DFT results

Q: What does r2SCAN give for LiTiV2O6 (Cm)?
A: The calculated energy band gap is 0.22 eV.

Q: What does GLLB-SC give for MgGeN2 (magnesium germanium nitride) (R-3m) (+1.6% uniaxial deformation along [0001])?
A: The calculated energy band gap is 3.92 eV.
As measured, MgGeN2 (Pna21) has a band gap of 4.28 eV (film, optical transmittance).

Task: estimate the SCAN result for Al3P2As (P3m1) (+1.5% uniaxial strain along [1-100]).
Answer: calculated energy band gap 1.73 eV

Task: estimate the HSE06 result for BeSc2P2S (P-6m2).
Answer: calculated energy band gap 1.20 eV

Q: What does PBE+SOC give for Nb4VC2N3 (P-6m2) (-2.25% uniaxial strain along [11-20], other dimensions held)?
A: The calculated energy band gap is 0.00 eV.

Task: estimate the HSE03 result for CuBiF4 (R-3m) (at 2.5 GPa).
Answer: calculated energy band gap 2.28 eV

Q: What does WC give for Ga3Al3N4As2 (Cm)?
A: The calculated energy band gap is 0.00 eV.

Task: estimate the LDA (VWN) result for TiCoNi2Al2 (P3m1) (+3% biaxial strain in the (0001) plane).
Answer: calculated energy band gap 0.00 eV

Task: estimate the r2SCAN result for TiSi2O6 (C2).
Answer: calculated energy band gap 4.77 eV

Q: What does r2SCAN give for CrSi (P63/mmc) (spins ferromagnetic)?
A: The calculated energy band gap is 0.00 eV.
When CrSi (P213) is measured, the band gap is 0 eV (metallic, no gap).

Q: What does HSE06 give for BiMn2SbO6 (R3)?
A: The calculated energy band gap is 0.00 eV.

Q: What does LDA give for CuAlS2 (copper aluminium disulphide) (I-42d) (with the lattice vectors of CuAlSe2)?
A: The calculated energy band gap is 0.87 eV.
In the lab, unstrained CuAlS2 (chalcopyrite, I-42d) shows a band gap of 3.35 eV.

Q: What does LDA give for SnSi2Ge3 (Imm2)?
A: The calculated energy band gap is 0.18 eV.

Task: estimate the rSCAN result for a sheet of MoSSe.
Answer: calculated energy band gap 1.57 eV

Q: What does GW (G0W0@PBE) give for alpha-gallium mononitride (under biaxial strain of +2% in the (0001) plane)?
A: The calculated energy band gap is 2.49 eV.
Measurements on unstrained GaN (hexagonal, P63mc) find a band gap of 3.4 eV.

Task: estimate the LDA result for GaSb3N4 (P-43m).
Answer: calculated energy band gap 0.00 eV